At the DFT (PBE) level, zinc-blende AlAs(110) (F-43m, No. 216) (slab thickness = 6.1 Å) shows an ionization potential of 5.36 eV. Experiment gives AlAs (F-43m) an ionisation energy of 6 eV. At the DFT (PBE) level, monoclinic Zr2O2STe(100) (P21, No. 4) (slab thickness = 5.8 Å) shows an ionization potential of 4.95 eV. At the vdW-DF level, a sheet of Hf2TiS3Se3 (Cm) (1 layer) shows a calculated band gap of 0.35 eV. At the DFT (PBE) level, hexagonal ZrGe(10-10) (P63/mmc, No. 194) (slab thickness = 6.6 Å) shows a mean distance to the nearest neighbour of 2.721 Å, a distance between the film's outermost nuclei of 5.171 Å and a shortest distance between two atoms of 2.715 Å. At the r2SCAN meta-GGA level, Hf substituting for W in WGe2 (Immm) (under +0.8% of biaxial strain in the (100) plane, 1 in 9) (remark: doubtful: it includes the strain energy of another functional's geometry) shows a substitution energy of -1.34 eV. At the DFT-LDA level, Ga2SeS (P-3m1) shows a calculated band gap of 1.15 eV. At the DFT (PBEsol) level, tetragonal Li2CrF6(100) (P42/mnm, No. 136) (slab thickness = 4.6 Å) shows a surface energy of 0.84 J/m². According to r2SCAN meta-GGA, Bi substituting for Sn in SnSi2Ge3 (P3m1) (1 in 4) has a density of states within about 0.4 eV of the Fermi level of 0.152 states/eV per atom. According to MACE-MPA-0 (machine-learned potential), monoclinic PtNiGeSi (P21/m, No. 11) has a volume of 14.6 Å³ per atom. According to DFT (PBE), trigonal HgSe(10-10) (P3221, No. 154) (slab thickness = 12.4 Å) has an electron affinity of 4.36 eV. At the DFT (PBE) level, a Ni(i)^× center in hexagonal BaFeNiAl9 (P-6m2, No. 187) (24-atom cell, chemical potentials of the pure elements) (remark: doubtful: it includes the strain energy of another functional's geometry) shows a formation energy of 0.57 eV. According to WC, wurtzite HgS has a volume of 25.8 Å³ per atom. In the lab, HgS (F-43m) shows a volume of 25.05 Å³/atom (diffraction).